First-principles data

| Crystal | Symmetry | Case | Theory | Remark | Result | measured |
|---|---|---|---|---|---|---|
| cubic LiRhNiIn | F$\bar{4}$3m | - | PBEsol | - | electronic density of states near the Fermi level (within about 0.2 eV) 0.392 states/eV per atom; avg. Fermi velocity v$_{F}$ 5.319 10⁵ m/s; G$_{VRH}$ 44.34 GPa; aggregate Young's modulus Y (VRH) 119.6 GPa; elastic stiffness constant C$_{11}$ 161.6 GPa; elastic stiffness constant C$_{12}$ 116.1 GPa | - |
| monoclinic Mg$_{2}$Hg$_{4}$TeSe$_{5}$ | Cm | - | HSE06 | - | density 6.460 g cm⁻³; mean NN distance 2.628 Å; cell length a 7.558 Å; lattice parameter b 13.07 Å; c-axis length 7.558 Å; lattice parameter β (conventional cell) 109.0 ° | - |
| orthorhombic Pb$_{2}$Sb$_{2}$O$_{4}$BrCl | Amm2 | - | PBEsol | without LO-TO splitting | highest phonon wavenumber at q = 0 (without LO–TO splitting) 549 cm⁻¹ | - |
| tetragonal SrAuZn$_{2}$Ga | I4mm | - | LDA | - | electronic density of states near the Fermi level (within about 0.2 eV) 0.499 states/eV per atom | - |
| Sc2In2AlN5 | R3m | - | r2SCAN | - | frequency of the lowest Γ-point optical mode (negative values denote imaginary frequencies) 85.96 cm⁻¹ | - |
| tetragonal MgZnO$_{2}$ | P4/mmm | under 15 GPa pressure | GLLB-SC | - | calculated energy band gap 3.74 eV | Mg0.5Zn0.5O (alloy): band gap = 4.5 eV (film, metastable solid solution) |
| trigonal Ge$_{3}$S$_{2}$Se$_{4}$ | P$\bar{3}$m1 | - | r²SCAN+rVV10 | doubtful | c-axis length 18.23 Å | - |
| monoclinic KHS (potassium hydrogen sulfide) | P2$_{1}$/m | +2.4% biaxial strain parallel to (001) | LDA | doubtful: it relaxed to a cell whose proportions differ from the given one's by over 8% | strain energy per atom 3.579 meV/atom; ⟨σ$_{∥}$⟩ (tension positive) 1.087 GPa | - |
| tetragonal Cd$_{2}$ZnSe$_{3}$ | I$\bar{4}$m2 | under 3 GPa pressure | PBEsol | without LO-TO splitting | highest phonon wavenumber at q = 0 (without LO–TO splitting) 221 cm⁻¹ | - |
| tetragonal Y$_{4}$Au$_{3}$Li | P4/mmm | +1.2% biaxial strain parallel to (001) | PBEsol | without LO-TO splitting | highest phonon wavenumber at q = 0 (without LO–TO splitting) 326 cm⁻¹ | - |
| KGaO2 | Pna21 | - | MACE-MPA-0+D3(BJ) (machine-learned potential) | - | V/N 15.6 Å^3/atom | KGaO2 (Pbca): volume = 15.07 Å³/atom (diffraction) |
| NaLi2O9 | Imm2 | - | r2SCAN | - | electronic density of states near the Fermi level (within about 0.4 eV) 0.250 states/eV per atom | - |